| compound | symmetry | case | theory | remark | result | expt. |
|---|---|---|---|---|---|---|
| AsCaO6V | Cm | biaxial ε_∥ = +0.5%, (001) plane | r2SCAN | doubtful | electron band mass 4.69 m₀ | - |
| In2PI | P-6m2 | - | PBE+D2 | doubtful | electron band mass 1.58 m₀ | - |
| Ru4TaTi2W | P4/mmm | - | PBE | - | volume per atom 15.1 Å³ per atom | - |
| GeSi5N8 | I-4 | -3% uniaxial strain along [110] | GFN1-xTB (tight binding) | - | volume per atom 10.5 Å³ per atom | - |
| Ba2SnGeSe4 | - | sheet | HSE06@PBE | - | calculated band-gap energy 0.66 eV | - |
| wurtzite AlSb | - | - | PBE | - | density ρ 4.084 g/cm³; avg. NN distance r_NN 2.695 Å; length of lattice vector a 4.394 Å; cell length c 7.233 Å; shortest interatomic distance involving Al 2.695 Å | AlSb (F-43m): density 4218 kg/m³, or 4.218 g/cm³ (298 K) |
| BiO4Sb | P2_1/c | - | SevenNet-0 (machine-learned potential) | - | polycrystalline shear modulus in the Voigt-Reuss-Hill approximation 31.60 GPa; Hill Young's modulus E_H 83.82 GPa; Poisson's ratio from the Hill-averaged bulk and shear moduli 0.326; polycrystalline longitudinal elastic wave velocity v_l 4.142 km s⁻¹; speed of sound (shear waves, polycrystal) 2.103 km s⁻¹; Debye temperature from elastic constants 282.7 K | - |
| Ge2O8SiSn | P2/m | biaxial ε_∥ = -1%, (001) plane | rigid-ion Morse (force field) | - | energy difference ΔE with respect to the unstrained lattice 2.772 meV/atom; average in-plane normal stress (+ tensile, − compressive) -4.642 GPa | - |
| rhodochrosite (CMnO3) | R-3c | biaxial ε_∥ = -1.5%, (10-10) plane | PBE | - | largest on-site spin moment 4.384 μ_B; energy difference ΔE with respect to the unstrained lattice 2.591 meV/atom; average in-plane normal stress (+ tensile, − compressive) -2.401 GPa | unstrained CMnO3 (calcite, R-3c): ordered moment 5 μB (for Mn) |
| HfVSe4 | Pc | +0.75% biaxial strain in the (001) plane | PBEsol | - | longest Se–X distance (X = first-shell neighbor) 2.861 Å; lattice strain perpendicular to the (001) planes -0.716 % | - |
| Ba4MnO12Re2 | R-3m | - | PBE+U | - | length of lattice vector a 5.806 Å; cell length c 28.20 Å | - |
| cinnabar-type HgSe | P3221 | - | PBEsol+D3(BJ) | - | volume per atom 23.8 Å³ per atom | HgSe (F-43m): volume 28.07 Å³/atom (diffraction) |
| FeSbO4 | Cmmm | -1.2% uniaxial strain along [010] | PBEsol | - | magnetic moment 0.00 μB/atom | - |
| AlGaN2 | P3m1 | - | LDA | doubtful: it includes the strain energy of another functional's geometry | ΔE relative to Pmn21 2.95 meV/atom | - |
| TaSe2 | - | sheet, +1.5% uniaxial strain along a shortest lattice vector | MACE-MPA-0 (machine-learned potential) | - | energy difference ΔE with respect to the unstrained lattice 1.633 meV/atom; uniaxial stress (tension positive) 0.994 N/m | - |
| Br6Cs2Se | Fm-3m | under uniaxial strain of -1.2% in the [111] direction | HSE06@PBE | - | calculated band-gap energy 2.49 eV | - |
| S3SeVW | P3m1 | - | PBE | - | magnetic moment 0.13 μB/atom | - |
| AlMn3 | I4/mmm | - | PBE | - | density of electronic states g(E) within roughly 0.2 eV on either side of the Fermi level 0.948 states/eV per atom; mean Fermi velocity ⟨v_F⟩ 2.591 10⁵ m/s; spin polarisation near the Fermi level -48.80 %; largest on-site spin moment 2.473 μ_B | - |
| AlB3N4 | Imm2 | - | HSE06 | - | calculated band-gap energy 4.42 eV | - |
| Al2PSb | R3m | under uniaxial strain of -1% in the [0001] direction | HSE06@PBE | - | calculated E_g^dir 1.011 eV | - |
| Se2V | P-3m1 | - | PBE+D3(BJ) | not the ground state | volume per atom 18.8 Å³ per atom | - |
| As2GaIn3P2 | Cm | biaxial ε_∥ = +0.8%, (010) plane | PBE | - | energy difference ΔE with respect to the unstrained lattice 1.180 meV/atom; average in-plane normal stress (+ tensile, − compressive) 0.920 GPa | - |
| ThPt2Si2 | I4/mmm | - | r2SCAN | - | formation enthalpy -1.08 eV/atom | - |
| cubic perovskite CaCl3Cs | - | biaxial ε_∥ = +3%, (110) plane | HSEsol | - | calculated band-gap energy 6.30 eV | - |
| Ge2PbSi | P3m1 | uniaxial strain ∥ [11-20]: -2.25%, transverse dimensions constant | PBEsol | - | density of electronic states g(E) within roughly 0.2 eV on either side of the Fermi level 0.148 states/eV per atom; energy difference ΔE with respect to the unstrained lattice 4.578 meV/atom; stress along the uniaxial loading direction (positive for tension) -2.410 GPa | - |
| GeO4Si | P6_3 | - | PBE | - | electron band mass 0.55 m₀ | - |
| Be2Zn3Se2Te3 | R3m | - | PBE | - | Debye temperature from elastic constants 266.0 K | - |
| wurtzite BeO | P63mc | +1% uniaxial strain along [11-20] | PBE | - | volume per atom 7.1 Å³ per atom | unstrained BeO (P63mc): volume 6.90 Å³/atom (diffraction) |
| Ti3Se4 | C2/m | +1.5% shear strain between [001] and [010] | r2SCAN | - | density of electronic states g(E) within roughly 0.2 eV on either side of the Fermi level 0.568 states/eV per atom; spin polarisation near the Fermi level 46.24 %; largest on-site spin moment 1.177 μ_B; energy difference ΔE with respect to the unstrained lattice 0.614 meV/atom; tangential stress 0.658 GPa | - |
| GaP | R-3m | - | SCAN | - | calculated E_g^dir 1.509 eV | GaP (F-43m): smallest direct gap 2.9 eV |
| AlAs3In2 | Pm | under uniaxial strain of -1.2% in the [100] direction | r2SCAN | - | electron band mass 0.06 m₀ | - |
| Ga3InO6 | Cm | biaxial ε_∥ = -2%, (010) plane | PET-OMat-S (machine-learned potential) | - | volume per atom 11.6 Å³ per atom | - |